Simulation summary

HSE06 gives NdInOSe2 in P4/nmm (under an applied pressure of 4.5 GPa) a maximum site-projected spin moment of 2.879 μB.
PET-OMat-S (machine-learned potential) gives D022 TaNi3 in I4/mmm (biaxially strained by +2.4% in the (100) plane) a lowest ω_opt(Γ) (< 0 if imaginary) of 149.2 cm⁻¹.
WC predicts that TiSi3C4 in Amm2 (remark: doubtful) has a directionally averaged hole effective mass (harmonic mean) of 1.333 m_e.
PBEsol gives GaAs (gallium arsenide) in P4_2/mnm an average volume per atom of 23.9 Å³ per atom. In experiments on GaAs (F-43m), the volume is 22.59 Å³/atom (diffraction).
HSE06+D3(BJ) predicts that 1T-palladium diselenide (under an applied pressure of 1 GPa) has a density of states within about 0.2 eV of the Fermi energy of 0.303 states/eV per atom and an average vF of 5.631 10⁵ m/s.
PBEsol+SOC gives RbAlSi in P6_3/mmc (remark: doubtful: the gap is so narrow that the bands may be inverted) a directionally averaged hole effective mass (harmonic mean) of 0.251 m_e.
PBEsol predicts that hcp iron in P6_3/mmc (biaxially strained by -0.75% in the (11-20) plane) has a lowest ω_opt(Γ) (< 0 if imaginary) of 248.7 cm⁻¹.
PBEsol gives Th4N4Cl3F in Cm a formation enthalpy of -2.34 eV per atom.
OFR2 predicts that La2AgAuIn2Ga4 in C2 has a density of states within about 0.4 eV of the Fermi energy of 0.311 states/eV per atom and a mixing enthalpy with respect to Imm2 LaAuInGa2 and Imm2 LaAgInGa2 of 1.544 meV atom⁻¹.
vdW-DF3-opt2 gives ordered Mg0.75Cd0.25Te in P-43m a formation enthalpy of -0.75 eV per atom.
HSE06 gives Nb2RuNi in P4/mmm (at the lattice parameters of W2RuNi) a lowest ω_opt(Γ) (< 0 if imaginary) of 106.7 cm⁻¹.
PBEsol predicts that Sc4In3N7 in Immm (remark: doubtful) has a directionally averaged hole effective mass (harmonic mean) of 0.467 m_e.